{"compound": "LaZnGa", "space_group": "Imm2, #44", "method": "DFT-r2SCAN", "volume [Å³/atom]": 22.5}
{"compound": "Hf₄Fe₃Co", "space_group": "Pmmm, #47", "method": "PBEsol+DMFT", "largest lasting moment of a d shell in the paramagnet [μB]": 0.431, "largest instantaneous moment of a d shell [μB]": 1.653, "mass enhancement of the quasiparticles": 1.536}
{"compound": "Sb₄TeSe₃Cl₄", "space_group": "P3m1, #156", "method": "TASK", "calculated band gap [eV]": 1.93}
{"compound": "TaNbInC", "space_group": "P3̄m1, #164", "method": "DFT-HSE06", "elastic constant C33 [GPa]": 309.6, "elastic constant C44 [GPa]": 125.3, "Poisson's ratio (Hill average)": 0.240, "longitudinal speed of sound in a polycrystal [km/s]": 5.626, "transverse speed of sound in a polycrystal [km/s]": 3.291, "elastic Debye temperature [K]": 435.5}
{"compound": "In₃AlP₂Sb₂", "space_group": "P3m1, #156", "system": "(101̄0)-plane biaxial strain: -1%", "method": "PET-OMAD-S (machine-learned potential)", "energy relative to the unstrained cell [meV/atom]": 1.667, "mean in-plane stress, positive in tension [GPa]": -0.923}
{"compound": "Hf₄Ni₄BiSb₃", "space_group": "Amm2, #38", "method": "PBEsol+DMFT", "calculated band gap [eV]": 0.00}
{"compound": "Pd₄InSn₂Sb", "space_group": "Pmm2, #25", "method": "DFT-PBEsol", "elastic Debye temperature [K]": 221.0}
{"compound": "MnNi3Co", "space_group": "I4mm", "method": "DFT-PBEsol", "remark": "doubtful: the cells may be in different spin or electronic states, so their differences needn't come from the stated change", "volume [Å³/atom]": 11.0}
{"compound": "ZnRh₇", "space_group": "Fm3̄m, #225", "method": "DFT-PBEsol", "shear modulus (Hill average) [GPa]": 139.8, "Young's modulus (Hill average) [GPa]": 357.7, "elastic constant C11 [GPa]": 397.8, "elastic constant C12 [GPa]": 206.4, "elastic constant C44 [GPa]": 180.2, "Poisson's ratio (Hill average)": 0.279}
{"compound": "Ca₂PdH₄", "space_group": "I4/mmm, #139", "method": "SOGGA11", "elastic constant C13 [GPa]": 22.05, "elastic constant C33 [GPa]": 82.98, "elastic constant C44 [GPa]": 27.73, "Poisson's ratio (Hill average)": 0.210, "longitudinal speed of sound in a polycrystal [km/s]": 4.817, "transverse speed of sound in a polycrystal [km/s]": 2.919}
{"compound": "W₃Pb", "space_group": "Pm3̄n, #223", "system": "(111)-plane biaxial strain: +1%", "method": "PET-OMat-S (machine-learned potential)", "energy relative to the unstrained cell [meV/atom]": 2.246, "mean in-plane stress, positive in tension [GPa]": 2.053}
{"compound": "SrTiO₃", "space_group": "I4/m, #87", "system": "(001)-plane biaxial strain: -1%", "method": "DFT-PBEsol", "electron effective mass [m_e]": 1.82, "observed": "SrTiO3 (Pm-3m): electron mass = 1.5 mₑ (a cyclotron mass, at a low temperature, by quantum oscillations, on electron-doped single crystals)"}
{"compound": "Ca2HgO2Cl2", "space_group": "C2/m", "method": "MGGAC", "remark": "doubtful", "hole mass (harmonic mean over directions) [m_e]": 2.436}
{"compound": "orthorhombic SiSe₂", "space_group": "Ibam, #72", "method": "rev-vdW-DF2", "volume [Å³/atom]": 27.7, "observed": "volume = 28.25 Å³/atom (diffraction)"}
{"compound": "GeBi₂S₂Te₂", "space_group": "Imm2, #44", "method": "DFT (LDA)", "formation energy [eV/atom]": -0.17}
{"compound": "SnTeSe", "space_group": "P3m1", "method": "TASK", "density of states within about 0.4 eV of the Fermi level [states/eV per atom]": 0.162}